First-principles data

[vdW-DF2] Pt5Ni, (010) thin film, ~12 Å thick, outermost Pt replaced by Ir: calculated bandgap energy = 0.0 eV
[HSEsol] Ti3MoC4 in R-3m: calculated bandgap energy = 0.0 eV
[MGGAC] VGe2 in P6_222: calculated bandgap energy = 0.0 eV
[r²SCAN] MnRu5Al4 in P4/mmm, (110) surface, 8.4 Å film: calculated bandgap energy = 0.0 eV
[HSE06] Ag2GeS3 in Cc: calculated bandgap energy = 1.6 eV; vs experimental value: Ag2GeS3 (Cmc21): band gap = 1.98 eV (optical absorption edge)
[r²SCAN] SbIn3S6 in P21/m: calculated bandgap energy = 1.9 eV
[r²SCAN] Cu2GeSe2Te in Imm2: calculated bandgap energy = 0.0 eV
[PBEsol] HfIrCoAl in F-43m, (1 1 0) face, 6.5 Å thin film: calculated bandgap energy = 0.0 eV
[vdW-DF3-opt1] LiTlSe2 in I-42d: calculated bandgap energy = 0.9 eV
[PBEsol+DMFT] Bi2Pd in Fm-3m, (1 1 0) face, 7.2 Å thin film: calculated bandgap energy = 0.0 eV; vs experimental value: bulk Bi2Pd (α, C2/m): band gap = 0 eV (a metal, no gap)
[HSE06] PdInPb in Ima2: calculated bandgap energy = 0.0 eV
[HSE06] Ni3AgAl4 in P4/mmm, (1 1 0) face, 6.1 Å thin film: calculated bandgap energy = 0.0 eV